First-principles data

compound & symmetry & case & method & remark & result & experiment \\
\hline
(001) AgCa surface & Cmcm, no. 63 & t$_{film}$ = 18.3 Å & PBEsol & - & average DOS within approximately ±0.2 eV of the Fermi level 0.556 states/eV per atom & - \\
(100) La$_3$SiI$_5$ surface & P$\bar{1}$, no. 2 & t$_{film}$ = 7.8 Å & LDA & doubtful: it includes the strain energy of another functional's geometry & E$_{surf}$ 0.31 J/m2 & - \\
(110) B2 nickel monoaluminide surface & Pm$\bar{3}$m, no. 221 & t$_{film}$ = 4.0 Å & PBEsol & - & mean NN distance 2.454 Å; slab thickness between the outermost nuclei 2.198 Å; separation of the closest pair of atoms 2.454 Å & - \\
GaAl3As4 & R3m & (11-20) surface, 6.0 Å film & LDA & - & E$_{surf}$ 0.92 J/m2 & - \\
WTaS$_4$ & Cm, no. 8 & - & optB88-vdW & - & enthalpy of formation -1.14 eV atom⁻¹ & - \\
h-MgO & P63/mmc & neutral O vacancy, 32-atom cell & PBE & - & mean radial displacement of the defect's first coordination shell (positive outward) 0.015 Å; maximum change in position of a host atom 0.053 Å & - \\
(10$\bar{1}$0) ordered Zr$_{0.5}$Ti$_{0.5}$ surface & P$\bar{3}$m1, no. 164 & t$_{film}$ = 5.3 Å & EAM (force field) & - & E$_{surf}$ 1.34 J/m2 & - \\
Zn2GeSiN4 & Pc & - & PBEsol & - & enthalpy of formation -0.58 eV atom⁻¹ & - \\
Au & Fm-3m & (110) surface, 5.7 Å film & r2SCAN & - & average DOS within approximately ±0.2 eV of the Fermi level 0.353 states/eV per atom & - \\
SnHfGe$_4$Si$_2$O$_{16}$ & C2/m, no. 12 & - & PBEsol & - & enthalpy of formation -2.19 eV atom⁻¹ & - \\
Ni6As2P & P-6 & - & PBEsol & - & enthalpy of formation -0.33 eV atom⁻¹ & - \\
ScInN2 & C2/m & - & PBE & - & compression modulus 182 GPa & - \\
rhombohedral bismuth ferrite & - & - & LDA & - & theoretical largest spacing between adjacent energy levels near the Fermi level 1.122 eV; theoretical electronic gap between occupied and empty levels 1.122 eV & - \\
Mg2InGa3O8 & R-3m & neutral O interstitial, 28-atom cell & PBEsol & - & maximum change in position of a host atom 0.826 Å & - \\
CuAlTi2O6 & R3 & neutral Al vacancy, 40-atom cell & PBEsol & - & cell spin magnetic moment 3 μ_B; max. atomic spin moment m$_s$ 0.511 μ_B & - \\
(001) palladium monosilicide surface & Pmmn, no. 59 & t$_{film}$ = 10.0 Å & WC & - & average DOS within approximately ±0.2 eV of the Fermi level 0.216 states/eV per atom & - \\
(100) SnCu$_2$Mg$_2$Sb surface & Pmn2$_1$, no. 31 & t$_{film}$ = 6.5 Å & r2SCAN & - & mean NN distance 2.607 Å; slab thickness between the outermost nuclei 4.706 Å; separation of the closest pair of atoms 2.541 Å & - \\
YSc2InN4 & I4/mmm & - & RPBE & doubtful: it includes the strain energy of another functional's geometry & enthalpy of formation -1.25 eV atom⁻¹ & - \\
hcp Fe & P63/mmc & (10-10) surface, 12.8 Å film & revPBE & doubtful & electron work function 4.40 eV & Fe (Im-3m): work function 4.81 eV \\
SrH$_4$O$_3$ & Pmc2$_1$, no. 26 & two-dimensional structure, 2-layer-thick film & revPBE+D3(BJ) & - & EA 1.95 eV & - \\
InBNP & R3m & (11-20) surface, 10.2 Å film & PBE & - & VBM depth below vacuum 4.70 eV & - \\
NiCoFe & I4mm, no. 107 & - & revPBE & - & total magnetic moment per atom 1.63 μ_B/atom & Fe0.3333Co0.3333Ni0.3333 (alloy, Fm-3m): saturation moment per atom 1.7 μB (5 K, SQUID magnetometry) \\
(110) strontium carbonate surface & Pnma, no. 62 & t$_{film}$ = 5.6 Å & PBE0@PBE & - & theoretical smallest valence-to-conduction band gap at the same k-point 6.005 eV & - \\
(10$\bar{1}$0) Al$_5$GaN$_6$ surface & P31m, no. 157 & t$_{film}$ = 4.7 Å & HSE06@PBE & - & EA 3.10 eV & - \\